Simulation summary

In the lab, AuAl (monoclinic B31, P21/m) shows a resistivity of 12.4 μΩ cm. In the lab, AuAl (phase not stated) shows a resistivity of 12.4 μΩ cm. AuAl (P-3m1) (4/4 superlattice) was studied in DFT-PBEsol, where its phonon resistivity ρph perpendicular to c at room temperature equals 8.635 uOhm cm, its c-axis electron-phonon resistivity at room temperature equals 8.618 uOhm cm, its electron-phonon coupling constant λ equals 0.396 and its 300 K electron mean free path equals 12.64 nm. Within DFT (LDA), C54 titanium digermanide ((001) in-plane biaxial strain of +0.5%) is found to have a frequency of the lowest Γ-point optical mode (negative values denote imaginary frequencies) of 90.20 cm-1. NiCa4 (Pm-3m) was studied in DFT-HSE06, where its DOS within ~0.2 eV of EF equals 0.549 states/eV per atom. LiScAlBiO6 (R3) (-1.5% uniaxial strain along [1-100]) was studied in DFT-r2SCAN, where its average volume per atom equals 10.9 Å3/atom. Within DFT-r2SCAN, RhSc3S6 (R-3) is found to have a max. Γ phonon freq. (computed cell) of 366.6 cm-1. Cd2Ca2Sr2As2SbP (Cm) was studied in DFT-PBEsol, where its average electron effective mass equals 0.11 m_e. Within DFT-HSE06, MoHfC (P31m) (remark: doubtful: it includes the strain energy of another functional's geometry) is found to have an E_f of -0.48 eV per atom. Within DFT (LDA), SnPb2SrO (P4/mmm) is found to have an elastic constant C44 of 28.45 GPa, a Poisson's ratio (Hill) of 0.275, a longitudinal sound velocity vl (polycrystalline) of 3.475 km s⁻¹, a speed of sound (shear waves, polycrystal) of 1.938 km s⁻¹ and a Debye temperature from elastic constants of 221.0 K. Within MACE-MPA-0 (machine-learned potential), Pt2Rh3Al5 (P4/mmm) is found to have an E_f of -1.02 eV per atom. GaCu2Zr (Fm-3m) was studied in HISS+SOC, where its average volume per atom equals 14.8 Å3/atom. Within MACE-MPA-0 (machine-learned potential), LuSb2O4Cl (P4/mmm) ((100) in-plane biaxial strain of +2.4%) is found to have an energy relative to the unstrained structure of 6.997 meV atom⁻¹ and an average in-plane normal stress (+ tensile, − compressive) of 3.009 GPa. Measurements on CdS (P63mc) find a Young's modulus of 42 GPa. Measurements on CdS (hexagonal, P63mc) find a shear modulus of 15 GPa (polycrystal, 293 K). Within DFT-r2SCAN, cubic cadmium monosulfide (F-43m) is found to have a polycrystalline shear modulus in the Voigt-Reuss-Hill approximation of 16.88 GPa, an E_Hill of 46.36 GPa, an elastic constant C11 of 73.13 GPa, an elastic constant C12 of 54.94 GPa and an elastic constant C44 of 25.51 GPa. Within N12, MgCaK2As2 (P-4m2) (remark: doubtful) is found to have a directionally averaged hole effective mass (harmonic mean) of 1.757 m_e. TiSi5C6 (P3m1) was studied in DFT-PBEsol, where its directionally averaged hole effective mass (harmonic mean) equals 0.799 m_e, its polycrystalline shear modulus in the Voigt-Reuss-Hill approximation equals 106.5 GPa, its E_Hill equals 273.3 GPa, its elastic constant C11 equals 435.8 GPa and its elastic constant C12 equals 113.2 GPa. Within r²SCAN+D3(BJ), PF5 (P63/mmc) (at 1.5 GPa) is found to have a calculated minimum direct energy gap of 8.657 eV. GaAlMg3S6 (R3m) was studied in BLYP, where its E_f equals -1.23 eV per atom. Ir4P4Te3S (R3) ((0001) in-plane biaxial strain of +3%) was studied in DFT-PBEsol, where its frequency of the lowest Γ-point optical mode (negative values denote imaginary frequencies) equals 92.53 cm-1. Within PET-OMAD-S (machine-learned potential), AlGaAg2S4 (I-4) is found to have a polycrystalline shear modulus in the Voigt-Reuss-Hill approximation of 19.41 GPa, an E_Hill of 53.30 GPa, an elastic constant C11 of 89.55 GPa, an elastic constant C12 of 65.05 GPa, an elastic constant C13 of 59.94 GPa and an elastic constant C33 of 82.50 GPa. ZnCs4AsP (R3m) was studied in DFT-r2SCAN, where its directionally averaged hole effective mass (harmonic mean) equals 1.280 m_e, its max. Γ phonon freq. (computed cell) equals 393.5 cm-1 and its enthalpy of mixing ΔH_mix from the R-3m end members Cs4ZnAs2 and Cs4ZnP2 equals 0.625 meV atom⁻¹. CuZn2Mg3 (Cmmm) was studied in DFT-HSE06, where its E_f equals -0.08 eV per atom. Within HISS, tungsten(III) fluoride (C2/m) (under biaxial strain of +2.4% in the (001) plane, other dimensions fixed) is found to have a calculated minimum direct energy gap of 1.314 eV. Within DFT-HSE06, ordered Hf0.5Zr0.5Rh2 (F-43m) is found to have an E_f of -0.73 eV per atom. SnBaN2 (P4/nmm) was studied in DFT-HSE06 (remark: without LO-TO splitting), where its maximum zone-center phonon frequency (no LO-TO splitting) equals 654 cm-1. Within DFT-r2SCAN, MoRh2 (Cmcm) is found to have a density ρ of 11.77 g cm⁻³, an avg. NN distance rNN of 2.673 Å, a cell length a of 8.206 Å, a b-axis lattice constant of 4.806 Å, a c lattice constant of 4.319 Å and a ⟨dNN⟩ (Rh site, 12-fold coordination) of 2.715 Å. Within DFT (LDA), kotulskite (PdTe) (P63/mmc) (-2.25% uniaxial strain along [0001], other dimensions held) is found to have a DOS within ~0.2 eV of EF of 0.515 states/eV per atom and an average vF of 5.866 10⁵ m/s. Within DFT (LDA), Mo5V (Cmmm) is found to have a DOS within ~0.2 eV of EF of 0.548 states/eV per atom. In the lab, In0.75Al0.25P (alloy, P63mc) shows a band gap of 2.05 eV (nanostructure, 300 K, cathodoluminescence). Within DD-PBE0, ordered In0.75Al0.25P (R3m) (sheared by +2.25% between the [11-20] and [0001] axes) is found to have a calculated energy band gap of 1.71 eV. Nb2HfSi6 (C222) was studied in PET-OMat-S (machine-learned potential) (remark: without LO-TO splitting), where its maximum zone-center phonon frequency (no LO-TO splitting) equals 381 cm-1. Within DFT-r2SCAN, Sc2S2Se (Immm) is found to have a directionally averaged hole effective mass (harmonic mean) of 0.353 m_e, a polycrystalline shear modulus in the Voigt-Reuss-Hill approximation of 37.93 GPa, an E_Hill of 94.21 GPa, a Poisson's ratio (Hill) of 0.242 and a longitudinal sound velocity vl (polycrystalline) of 5.739 km s⁻¹. LuLaZnSiO6 (R3) was studied in DFT-PBEsol, where its average volume per atom equals 10.8 Å3/atom. Cd2HgZnTe3S (Pmm2) was studied in SevenNet-l3i5 (machine-learned potential), where its E_f equals -0.40 eV per atom. Au4Si (Im-3m) was studied in AM05, where its DOS within ~0.2 eV of EF equals 0.274 states/eV per atom.